Calculated properties

Compound, Symmetry, System, Theory, Remark, Result, experiment
TiOF2, P4/mmm, at 3 GPa, LDA, -, lattice parameter a 3.828 angstrom; cell length c 3.629 angstrom; crystal density 3.181 g/cc; average nearest-neighbour interatomic distance 1.864 angstrom; smallest first-neighbour distance of oxygen 1.814 angstrom; longest O bond length in the first coordination shell 1.814 angstrom, "TiOF2 (cubic, Pm-3m) at ambient pressure: density = 3.09 g/cm³ (X-ray diffraction)"
SnPbS2, "Fd-3m, cubic", -, PBEsol, -, average volume per atom 24.6 Å^3/atom, -
ZnHgK2As2, "P-6m2, hexagonal", -, PBEsol, -, lattice parameter a 4.382 angstrom; cell length c 10.06 angstrom; crystal density 4.904 g/cc; average nearest-neighbour interatomic distance 2.868 angstrom, -
W, "Im-3m, cubic", -, r2SCAN, -, crystal density 19.12 g/cc; average nearest-neighbour interatomic distance 2.748 angstrom; lattice parameter a 3.173 angstrom; W-site bond length averaged over the 8 nearest neighbours 2.748 angstrom, "density = 19400 kg/m³ (298 K), a = 3.165 Å (α, bcc, 298 K)"
SnGeSi8, R3m, -, GFN1-xTB (tight binding), -, bulk modulus B0 78 GPa, -
ScYN2, "P4/mmm, tetragonal", uniaxial strain ε = +1.6% along [110], rSCAN, -, lowest Γ-point phonon frequency excluding acoustic modes (imaginary reported as negative) -155.9 cm-1, -
Sn2SSe3, -, sheet, HSE06@PBE, doubtful, electron affinity 5.11 eV, -
Zr3GeO8, "Pmm2, orthorhombic", -, SevenNet-0 (machine-learned potential), -, formation enthalpy -2.82 eV/atom, -
FeCoB2, Amm2, -, r2SCAN, -, net magnetization 0.27 μB/atom, -
AsGa2AlSb4, "P-4m2, tetragonal", -, PBEsol, -, crystal density 5.037 g/cc; average nearest-neighbour interatomic distance 2.674 angstrom; lattice parameter a 4.386 angstrom; cell length c 12.48 angstrom; Sb-site bond length averaged over the 4 nearest neighbours 2.692 angstrom, -
PtIrO4, "Cmmm, orthorhombic", -, PBEsol, -, average volume per atom 10.8 Å^3/atom, -
FeNi3, "R-3m, rhombohedral", -2% equibiaxial strain in (0001), PBEsol, -, strain perpendicular to the (0001) plane 1.035 %, -
PtZrS4, "P2/m, monoclinic", +1.6% equibiaxial strain in (100), PBE+D3(BJ), -, average volume per atom 20.0 Å^3/atom, -
ZnCdSe2, "P3m1, trigonal", -, HSE06@PBE, -, "calculated direct gap Eg,dir 1.448 eV", "ZnCdSe2 (alloy, F-43m): band gap = 2.1 eV (experimental value quoted from Adachi's 2009 compilation)"
AlVLi2O4, "P2/m, monoclinic", -, PBE, -, lattice parameter a 5.089 angstrom; unit cell dimension b 2.843 angstrom; cell length c 5.135 angstrom; crystal density 3.710 g/cc; average nearest-neighbour interatomic distance 1.995 angstrom; angle between the a and c axes of the conventional cell 110.2 deg, -
rutile SnO2, -, -, CHGNet 0.3.0 (machine-learned potential), -, average volume per atom 12.6 Å^3/atom, volume = 11.92 Å³/atom (diffraction)
IrRhAl6, P-6m2, -, PBEsol, -, formation enthalpy -0.50 eV/atom, -
W4SSe7, "Pm, monoclinic", -1% equibiaxial strain in (001), PBE+D3(BJ), doubtful, conduction-band effective mass 0.42 m_0, -
Al2SeS, -, "two-dimensional structure, fixed Ga2SeS cell", PET-MAD-S 1.6 (machine-learned potential), without LO-TO splitting, maximum zone-center phonon frequency (no LO-TO splitting) 457 cm-1, -
Co2NbGe, "Fm-3m, cubic", at 8 gigapascals, PBEsol, -, electronic density of states near the Fermi level (within about 0.2 eV) 1.149 states/eV per atom; mean Fermi speed 1.698 10⁵ m/s; degree of spin polarisation around EF -61.13 %; maximum local spin moment 0.739 Bohr magnetons, -
Ti2PbCaO6, "I-42m, tetragonal", -, MS2, -, calculated energy gap 2.11 eV, -
Sn2Mn3V3, "Pm, monoclinic", at 7.5 gigapascals, AM05, -, net magnetization 0.39 μB/atom, -
Hf2SiGeO8, Imm2, -, LDA, doubtful: it includes the strain energy of another functional's geometry, formation enthalpy -3.15 eV/atom, -
CdMgS2, "P3m1, trigonal", -, r2SCAN, -, average volume per atom 24.0 Å^3/atom, -
AlAg2Mg, "Fm-3m, cubic", fixed MgAg2Cd cell, PBE, -, calculated energy gap 0.00 eV, -
SnTi2PbSe6, "P4/mmm, tetragonal", -, MACE-MPA-0 (machine-learned potential), -, average volume per atom 24.4 Å^3/atom, -
NbAlO4, "Pnc2, orthorhombic", -2.25% equibiaxial strain in (100), HSE03, -, "calculated direct gap Eg,dir 4.617 eV", -
NiCoFe14, "Cmmm, orthorhombic", -0.5% equibiaxial strain in (001), MACE-MPA-0 (machine-learned potential), -, E_strained − E_unstrained 0.714 meV/atom; mean biaxial stress (tension positive) -1.955 GPa, -
W2MoSi6, C222, -, PBEsol, -, longest Mo bond length in the first coordination shell 2.672 angstrom, -
Sn2GeSi, "R3m, rhombohedral", +3.6% equibiaxial strain in (0001), PBE0, -, "calculated direct gap Eg,dir 0.807 eV", -
B1 LiF, -, uniaxial strain ε = -0.8% along [001], PBEsol, -, "E_strained − E_unstrained 0.202 meV/atom; σ (uniaxial, tension positive) -0.897 GPa", -
Nb2TaAsO10, "Pm, monoclinic", uniaxial strain ε = -1% along [010], PBEsol, doubtful: the gap is so narrow that the bands may be inverted, hole effective mass (harmonic mean over directions) 1.853 m_0, -